DFT results

[GGA-PBEsol] Ba2InSi3 (Cm): frequency of the lowest Γ-point optical mode (negative values denote imaginary frequencies) = 67.87 1/cm, electron-phonon coupling strength λ = 0.489, mean free path l_e of conduction electrons at 300 K = 5.813 nm
[BEEF-vdW] MgScPdCu (F-43m): DOS within ~0.2 eV of E_F = 0.711 states/eV per atom, ⟨v_F⟩ = 5.198 10⁵ m/s
[HSE] TaNb4VC3 (P3m1): calculated electronic band gap = 0.00 eV
[r²SCAN] W2Ta (Cmcm): frequency of the lowest Γ-point optical mode (negative values denote imaginary frequencies) = 122.5 1/cm
[MACE-MPA-0 (machine-learned potential)] Cd4BeSe3Te2 (Imm2, #44): bulk modulus B_0 = 43 GPa
[GGA-PBEsol] Zn2Be2Te3Se (Pm, #6): static ε_r = 9.8
[GGA-PBEsol] BaIn2SnO6 (R3): bulk modulus B_0 = 132 GPa
[GGA-PBEsol] wolframite nickel(II) tungstate, ε_biax = +1.5% in the (100) plane (remark: not the ground state; without LO-TO splitting): highest optical phonon frequency at Γ = 823 1/cm; vs experiment: unstrained NiWO4 (wolframite, monoclinic P2/c): highest zone-centre phonon = 890 cm⁻¹ (powder, Raman spectroscopy)